Simulation summary

Calculations on EuTl2 (P63/mmc) with r2SCAN meta-GGA yield a largest spin moment within a sphere of 6.95 μB.
Calculations on Ni6RhGa (C2/m) with r2SCAN meta-GGA yield a formation energy of -0.11 eV/atom.
With r2SCAN meta-GGA, we obtain for CaMg2 (I4/mmm) a volume of 28.1 Å³/atom. In the lab, CaMg2 (P63/mmc) shows a volume of 28.74 Å³/atom (293 K, diffraction).
Calculations on Ta5NbW4 (P4/mmm) with r2SCAN meta-GGA (remark: metallic, and in good metals electrons carry most of the heat) yield a bulk over shear modulus of 3.86, a longitudinal sound speed of 4.35 km/s, a transverse sound speed of 1.91 km/s, a mean sound speed of 2.16 km/s, a Debye temperature of 250 K and a minimum lattice thermal conductivity of 0.69 W/(m K).
With r2SCAN meta-GGA, we obtain for La14Ru3Pt6 (P3m1) a calculated band gap of 0.00 eV.
Calculations on Ti2Ru3Ga (P-3m1) with r2SCAN meta-GGA yield an electrons per atom (filled shells, Ti 3d) of 2.7, a band centre from the Fermi level (filled shells, Ti 3d) of -2.25 eV, an electrons per atom (filled shells, Ru 4d) of 7.4, a band centre from the Fermi level (filled shells, Ru 4d) of -2.31 eV, an electrons per atom (filled shells, Ga 4s) of 1.1 and a band centre from the Fermi level (filled shells, Ga 4s) of -7.09 eV.
With r2SCAN meta-GGA, we obtain for LaPd4Al8 (I4/mmm) a volume of 16.5 Å³/atom.
Calculations on Cs4PtTe (P4/mmm) with r²SCAN shifted to the HSE06 gap + spin-orbit coupling yield a refractive index at long wavelengths of 2.08, an electronic permittivity of 4.33, a refractive index at 589 nm of 2.33, a birefringence at long wavelengths of 0.003, a birefringence at 589 nm of 0.027 and an onset of direct absorption at 1 per μm of 2.14 eV.
Calculations on Ce2(CN2)3 (C2/m) with r2SCAN meta-GGA yield a site moments (Ce) of 0.95 μB.
With r²SCAN+rVV10, we obtain for KZnNpS3 (Cmcm) a magnetic moment of 0.67 μB/atom.
Calculations on XeF4 (P21/c) with r²SCAN+rVV10 yield a distance to the next valence band of 0.49 eV.
Calculations on Sr2Rh3PtSn4 (P-4m2) with r2SCAN meta-GGA yield a states at the Fermi level per eV per atom of its element (Sr 4d) of 0.51, a states at the Fermi level per eV per atom of its element (Rh 4d) of 0.84, a states at the Fermi level per eV per atom of its element (Pt 5d) of 0.55, a states at the Fermi level per eV per atom of its element (Sn 5s) of 0.068 and a states at the Fermi level per eV per atom of its element (Sn 5p) of 0.54.
With r2SCAN meta-GGA, we obtain for Cs4IrO6 (R-3c) a magnetisation of 0.048 T and a spin polarisation at Fermi level of 100 %.
With r2SCAN meta-GGA, we obtain for Mg3Ag2Ga4Al2 (P-3m1) a reflectance (450 nm) of 70 %, a reflectance (550 nm) of 71 %, a reflectance (633 nm) of 68 % and a reflectance (650 nm) of 67 %.
With r²SCAN+rVV10, we obtain for K2SnSeS (P21/m) an electron mass (along b) of 0.21 m_e, an electron mass (at 16° from c) of 0.95 m_e and an electron mass (at 16° from the normal to the bc plane) of 2.0 m_e.
With r²SCAN+rVV10, we obtain for CsCaBiCl6 (P312) a field gradient Vzz (Cl) of 8.12 ×10²¹ V/m², a field gradient's asymmetry (Cl) of 0.38, a quadrupole coupling size (Cl) of 16.1 MHz and a highest NQR line (Cl) of 8.22 MHz.
With r2SCAN meta-GGA, we obtain for KBaRhO3 (C2/m) a mean spins with what they induce (Rh) of 2 μB.
Calculations on NaCr5S8 (Cm) with r2SCAN meta-GGA yield a nearest neighbours (Cr–S) of 2.33 Å and a nearest neighbours (Na–S) of 3.06 Å.
Calculations on SrRhSn4 (Cmcm) with r2SCAN meta-GGA (remark: metallic, and in good metals electrons carry most of the heat) yield a bulk over shear modulus of 3.18, a longitudinal sound speed of 3.55 km/s, a transverse sound speed of 1.67 km/s, a mean sound speed of 1.88 km/s, a Debye temperature of 192 K and a minimum lattice thermal conductivity of 0.45 W/(m K).
With r2SCAN meta-GGA, we obtain for Ag4Au3In2 (P-1) an electrons per atom (filled shells, Ag 4d) of 9.8, a band centre from the Fermi level (filled shells, Ag 4d) of -4.99 eV, an electrons per atom (filled shells, Au 5d) of 9.7, a band centre from the Fermi level (filled shells, Au 5d) of -4.70 eV, an electrons per atom (filled shells, In 5s) of 1.3 and a band centre from the Fermi level (filled shells, In 5s) of -6.08 eV.
Calculations on Ba2BiGaO6 (Fm-3m) with r2SCAN meta-GGA yield an interband onset of 0.42 eV, a sunlight absorbed by an opaque piece of 84 %, a daylight through a 10 nm film of 81 % and a mean interband ε2 from 800 to 2500 nm of 2.3.
With HSE06 hybrid DFT, we obtain for Ga7AlSb8 (F-43m) a calculated band gap with spin-orbit coupling of 0.69 eV.
Calculations on RbNaCu2I4 (I222) with HSE06 hybrid DFT yield a calculated band gap of 3.63 eV.
Calculations on BaSr3Ca4 (Immm) with r2SCAN meta-GGA yield a volume of 50.7 Å³/atom.
Calculations on K4Ce3VO8 (R-3m) with r²SCAN+U yield a states at the Fermi level of 0.67 per eV per atom.
Calculations on Ba2LaGaSe5 (Cmc21) with HSE06 hybrid DFT yield a calculated least direct gap of 1.76 eV and a calculated band gap with spin-orbit coupling of 1.68 eV.
With r2SCAN meta-GGA, we obtain for Y2RuSn2 (C2/m) a volume of 24.2 Å³/atom.
With r²SCAN+rVV10, we obtain for AgAu2F8 (P-1) a largest spin moment within a sphere of 0.53 μB.
With r2SCAN meta-GGA, we obtain for Zr2Cu3Al (P63/mmc) an electrons per atom (filled shells, Zr 4d) of 3.2, a band centre from the Fermi level (filled shells, Zr 4d) of -1.73 eV, an electrons per atom (filled shells, Cu 3d) of 9.7, a band centre from the Fermi level (filled shells, Cu 3d) of -3.22 eV, an electrons per atom (filled shells, Al 3p) of 2.8 and a band centre from the Fermi level (filled shells, Al 3p) of -2.74 eV.
Calculations on C16H12N2O4S (P-1) with r²SCAN+rVV10 yield an electrons per atom (filled shells, C 2p) of 2.7, a band centre from the valence band top (filled shells, C 2p) of -5.03 eV, an electrons per atom (filled shells, H 1s) of 0.6, a band centre from the valence band top (filled shells, H 1s) of -6.13 eV, an electrons per atom (filled shells, O 2p) of 4.6 and a band centre from the valence band top (filled shells, O 2p) of -3.74 eV.
Calculations on Li2SrPuBr8 (P-1) with HSE06 hybrid DFT yield a calculated least direct gap of 1.95 eV.
With r2SCAN meta-GGA, we obtain for Sr2Ni3CuAs4 (P-4m2) a states at the Fermi level per eV per atom of its element (Sr 4d) of 0.23, a states at the Fermi level per eV per atom of its element (Ni 3d) of 0.64, a states at the Fermi level per eV per atom of its element (Cu 3d) of 0.15, a states at the Fermi level per eV per atom of its element (As 4s) of 0.037 and a states at the Fermi level per eV per atom of its element (As 4p) of 0.37.